{"formula": "NaCl·H2O", "sg": "Pmma", "xc": "rev-vdW-DF2", "volume [Å³/atom]": 14}
{"formula": "CeIr2Ge2", "sg": "No. 129", "xc": "DFT (r2SCAN)", "volume [Å³/atom]": 18, "expt.": "volume = 18.14 Å³/atom (diffraction)"}
{"formula": "K2GdCl5", "sg": "Pnma", "xc": "r2SCAN+rVV10", "volume [Å³/atom]": 26}
{"formula": "ZnCoFe4O8", "sg": "No. 160", "xc": "r2SCAN+U", "volume [Å³/atom]": 11}
{"formula": "LaY2Ni", "sg": "Pnma", "xc": "DFT (r2SCAN)", "volume [Å³/atom]": 28}
{"formula": "Fe4Ta2O9", "sg": "No. 9", "xc": "r2SCAN+U", "volume [Å³/atom]": 11}
{"formula": "digallium pentatelluride (Ga2Te5)", "sg": "No. 87", "xc": "HSEsol", "volume [Å³/atom]": 31}
{"formula": "In4Sb2S9", "sg": "No. 165", "xc": "hybrid DFT (HSE06)", "volume [Å³/atom]": 23}
{"formula": "Sc3IrC4", "sg": "No. 12", "xc": "DFT (r2SCAN)", "volume [Å³/atom]": 12, "expt.": "volume = 11.57 Å³/atom (diffraction)"}
{"formula": "Rh2NbGa", "sg": "No. 225", "xc": "DFT (r2SCAN)", "volume [Å³/atom]": 15}
{"formula": "CaZnTeS", "sg": "No. 160", "xc": "DFT (r2SCAN)", "volume [Å³/atom]": 30}
{"formula": "Ho2S", "sg": "Pnma", "xc": "DFT (r2SCAN)", "volume [Å³/atom]": 25}
{"formula": "Rb3Mn2Br7", "sg": "No. 139", "xc": "DFT (r2SCAN)", "volume [Å³/atom]": 33}
{"formula": "La3SiN", "sg": "Pnma", "xc": "r2SCAN+rVV10", "volume [Å³/atom]": 25}
{"formula": "TiB", "sg": "Pnma", "xc": "DFT (r2SCAN)", "volume [Å³/atom]": 11, "expt.": "volume = 10.67 Å³/atom (diffraction)"}
{"formula": "SrAg", "sg": "No. 63", "xc": "revTPSS", "volume [Å³/atom]": 31, "expt.": "SrAg (Pnma): volume = 31.59 Å³/atom (diffraction)"}